A neutral O vacancy (next to 1 Mg and 3 Zn) in MgCdZn4O6 (Pmm2) (24-atom cell, from the pure elements) was studied in GGA-PBEsol, where its formation energy equals 4.33 eV. SnF2(001) surface (#92) (film thickness 10.7 Å) was studied in PET-OMAD-S (machine-learned potential), where its surface energy equals 0.19 J/m². CSi2 (Imma) was studied in GGA-PBE (remark: doubtful: it includes the strain energy of another functional's geometry), where its formation energy equals 0.43 eV per atom. Within PBE+D3(BJ), a two-dimensional structure of CuSiO3 (#51) (1-layer) (remark: not the ground state) is found to have a formation energy of -1.72 eV per atom. Within GGA-PBE, zinc-blende InP(110) surface (#216) (film thickness 8.4 Å) is found to have a mean distance to the nearest neighbour of 2.550 Å, a distance between the film's outermost nuclei of 6.802 Å and a shortest distance between two atoms of 2.540 Å. Within BLYP+D3, a neutral Ge vacancy in Mg2GeO4 (Fd-3m) (28-atom cell) is found to have a net spin moment of the cell of 4 μB. Within LDA, a two-dimensional structure of SnGeBi4Se8 (#8) (1-layer) (remark: doubtful: it includes the strain energy of another functional's geometry) is found to have a formation energy of -0.33 eV per atom. Ge2Sc2SeTe4 (#8) was studied in PET-OMat-S (machine-learned potential), where its formation energy equals -0.73 eV per atom. AgAu(11-20) surface (#166) (film thickness 4.4 Å) was studied in PBE+rVV10L (remark: doubtful: it includes the strain energy of another functional's geometry), where its surface energy equals 1.22 J/m². Within GGA-PBEsol, a phosphorus substitutional on silicon (P_Si) (site 2 of 2) in ordered Sn0.125Ge0.625Si0.25 (#156) (1 out of 8) is found to have a lattice constant a of 4.043 Å, a lattice constant c of 13.23 Å, a mean distance from the doped site to its 4 nearest neighbours of 2.427 Å and a change in volume per atom of -0.192 %. Within vdW-DF2, a two-dimensional structure of rhombohedral CrBr3 (2 monolayers) is found to have a cleavage energy of 0.29 J/m². Within GGA-PBE, FeB-type TiSi(100) surface (film thickness 9.8 Å) is found to have a mean distance to the nearest neighbour of 2.462 Å, a distance between the film's outermost nuclei of 8.155 Å and a shortest distance between two atoms of 2.383 Å. In4AlSb2As3 (C2) was studied in PET-OMat-S (machine-learned potential), where its energy of mixing from In4AlSb5 and In4AlAs5 in the I-4 structure equals 11.08 meV/atom. Within WC, L12 TaCo3 (Pm-3m) is found to have a density of states within about 0.2 eV of the Fermi level of 0.943 states/eV per atom and a mean Fermi velocity of 2.587 10⁵ m/s. WGeSi(100) surface (#12) (film thickness 4.1 Å) was studied in revPBE, where its work function equals 4.61 eV. Within PBE+D3(BJ), Br substituting for Se (site 1 of 2) in HfSeS (P-3m1) (1 in 16) (remark: doubtful) is found to have a net spin moment of the cell of 0.243 μB and a largest spin moment on one atom of 0.026 μB. NbW2 (Fmmm) was studied in PET-OMat-S (machine-learned potential), where its volume equals 16.8 Å³ per atom. Within PBE+D3(BJ), a neutral selenium-site vacancy (V_Se) (site 4 of 6) in BiSbSe2 (#156) (simulation box of 36 atoms) is found to have a mean outward shift of the defect site's first shell of neighbours of -0.222 Å and a largest shift of a host atom of 0.223 Å. Within HSE, bct C(101) surface (#139) (H-terminated 10.8 Å slab) is found to have an ionization energy of 3.57 eV. rock-salt PbSe(001) surface (film thickness 18.3 Å) was studied in SCAN, where its electron affinity equals 3.62 eV. In experiments on PbSe (Fm-3m), the electron affinity is 4.2 eV. Within LDA, a neutral cadmium-site vacancy (V_Cd) (site 3 of 3) in ordered Cd0.6Hg0.4S (#160) (30-site supercell, all Δμ = 0 relative to the elemental phases) (remark: doubtful: it includes the strain energy of another functional's geometry) is found to have a formation energy of 3.85 eV. Within GGA-PBEsol, the (11-20) surface of Ga2AlP3 (P3m1) (5.8 Å film) is found to have an electron affinity of 5.15 eV. zinc-blende GaAs(110) surface (#216) (film thickness 4.1 Å) was studied in HSE06@PBE, where its calculated band gap equals 2.12 eV. In the lab, bulk GaAs (zincblende, F-43m) shows a band gap of 1.42 eV (300 K, spectroscopic ellipsometry). Within PET-MAD-S 1.6 (machine-learned potential), SnGe4Si (#156) is found to have a shear modulus (Hill average) of 33.80 GPa, a Young's modulus (Hill average) of 85.60 GPa, an elastic constant C11 of 108.7 GPa, an elastic constant C12 of 39.07 GPa, an elastic constant C13 of 32.51 GPa and an elastic constant C33 of 123.9 GPa. A silicon substitutional on carbon (Si_C) (next to 6 W) in W3TiC2N2 (#156) (1 out of 8) was studied in PET-OMAD-S (machine-learned potential), where its substitution energy equals 3.26 eV. Within LDA, Sb4Se3SI4 (#6) is found to have a calculated band gap of 1.16 eV. An antimony substitutional on selenium (Sb_Se) in 1T-PtSe2 (#164) (1 out of 18) was studied in PBE+D3(BJ) (remark: doubtful), where its density of states within about 0.4 eV of the Fermi level equals 0.264 states/eV per atom. Au2Ti(100) surface (#139) (film thickness 3.4 Å) was studied in GGA-PBEsol, where its density of states within about 0.2 eV of the Fermi level equals 1.018 states/eV per atom and its largest spin moment on one atom equals 0.000 μB. Within GGA-PBE, a neutral silicon-site vacancy (V_Si) in TiTaSi2 (#65) (32-site supercell, all Δμ = 0 relative to the elemental phases) is found to have a formation energy of 1.96 eV. NiCoFe2 (#47) was studied in MACE-MPA-0 (machine-learned potential), where its formation energy equals 0.00 eV per atom. Within GGA-PBEsol, face-centered cubic Pt(001) surface (film thickness 5.9 Å) is found to have a work function of 5.78 eV. Experimentally, Pt (fcc, Fm-3m) has a work function of 5.65 eV (298 K). A two-dimensional structure of GeSSe (#156) (3 monolayers) was studied in PET-OMat-S+D3(BJ) (machine-learned potential), where its cleavage energy equals 0.36 J/m².